Simulation summary

According to r²SCAN, Ba6Ca2Bi3AsSe2 (C2) has a bulk modulus of 24 GPa.
At the r²SCAN level, VFe5CoPd (P4/mmm, tetragonal) shows a magnetization M of 0.00 μB/atom.
According to r²SCAN+U, Y5W4Mo2O26 (P-1, triclinic) has a ΔE_f of -2.75 eV/atom.
At the r²SCAN level, Ti2VPbSnC2 (P3m1, trigonal) (remark: the magnetic order is undecided) shows a largest local moment of 0.08 Bohr magnetons, a magnetization of 0.04 T, a modulus of the electron spin polarization P(E_F) of 5 % and a lowest energy among non-FM spin configurations, referenced to FM of 2.1 meV per magnetic atom.
At the r²SCAN level, CsLa4Zn2GeAsO5 (P2/m, monoclinic) shows a magnetization M of 0.00 μB/atom.
At the r²SCAN level, KLiCuTaS4 (Ama2, orthorhombic) shows a shear modulus G of 7 GPa and an elastic modulus of 19 GPa.
According to r²SCAN, ZrTi2O6 (Pbcn) has a ΔE_f of -3.48 eV/atom.
At the r²SCAN level, Ag37Bi2 (P-3, trigonal) shows a bulk modulus of 90 GPa.
At the r²SCAN level, Ta2W6CoAl (Cmmm, orthorhombic) shows a shear modulus G of 125 GPa and an elastic modulus of 322 GPa.
According to r²SCAN, BaTi3O7 (barium trititanate) (P2_1/m, monoclinic) has a shear modulus G of 64 GPa and an elastic modulus of 161 GPa.
At the r²SCAN level, Al4GeSe2 (R-3m, rhombohedral) shows a cell volume per atom of 24.5 A^3/atom.
According to r²SCAN, a (001) slab of V2Re (P4_2/mnm, tetragonal) has a γ_surf of 2.94 J m⁻².
At the r²SCAN+rVV10 level, a (110) slab of K5Tl3O (Immm, orthorhombic) shows a γ_surf of 0.28 J m⁻².
According to r²SCAN+rVV10, GdCuHg6Cd8Te8Se8 (Pm, monoclinic) has a cell volume per atom of 31.3 A^3/atom.
According to r²SCAN+rVV10, a (110) slab of Hf2Zr4SiBr12 (P-1, triclinic) has a γ_surf of 0.25 J m⁻².
According to r²SCAN, Hf3Au2C2 (R-3m) has a magnetization M of 0.00 μB/atom.
At the r²SCAN level, YZrN2 (P4/nmm, tetragonal) shows a mean specific surface energy of the Wulff polyhedron of 1.17 J m⁻², a dominant facet family's share of the equilibrium crystal shape (ECS) area of 63 %, an equilibrium morphology flatness of 1.17, a Wulff shape elongation of 1, a Wulff shape sphericity Ψ of 0.80 and a 5 nm particle formation energy of -1.785 eV/atom.
At the vdW-DF-cx level, W2P (P4/nmm, tetragonal) shows a magnetization M of 0.00 μB/atom.
At the r²SCAN+U level, Li2Ni2(SO4)3 (Cc) shows a cell volume per atom of 11.2 A^3/atom.
At the PBEsol level, MgCu2-type ScFe2 shows a calculated density of 6.49 g/cc, an energy relative to the most stable decomposition products of -109 meV per atom and a total DOS at the Fermi energy of 0.70 per eV per atom.
According to r²SCAN, Ba3HfO5 (P4/mmm, tetragonal) has a magnetization M of 0.00 μB/atom.
At the r²SCAN+rVV10 level, Bi2SiO5 (Cmc21) shows a bulk modulus of 88 GPa. As measured, Bi2SiO5 (monoclinic ferroelectric, Cc) has a bulk modulus of 69 GPa (300 K, high-pressure synchrotron powder XRD).
At the r²SCAN level, a (110) slab of Hf5Si4 (P4_12_12, tetragonal) shows a γ_surf of 1.97 J m⁻².
According to HSE06, PbZn5BeIn8Se20 (I-4, tetragonal) has a calculated direct gap E_g^dir of 1.14 eV.
According to r²SCAN, WMoC (Pca2_1, orthorhombic) has a ΔE_f of -0.08 eV/atom.
At the r²SCAN+rVV10 level, Mg2ZrTiN4 (P2/m, monoclinic) shows a magnetization M of 0.00 μB/atom.
At the DD-r²SCANH with spin-orbit coupling level, ZnSeO3 (zinc selenite) (Pnma, orthorhombic) shows a minimum direct energy gap less the fundamental gap with the dielectric-dependent hybrid DD-r²SCANH of 0.23 eV.
At the r²SCAN level, LaMg34B70 (P6/m) shows a calculated VBM–CBM gap of 0.00 eV.
According to r²SCAN, KSc8Se6S6 (P-3m1, trigonal) has a magnetization M of 0.00 μB/atom.
According to r²SCAN, Ti3Os5Ge2 (R-3m) has a magnetization M of 0.00 μB/atom.
According to HSE06, NaLiBi2O6 (P-1) has a calculated VBM–CBM gap of 2.73 eV.
According to r²SCAN, VRh2 (Immm, orthorhombic) has a ΔE_f of -0.32 eV/atom.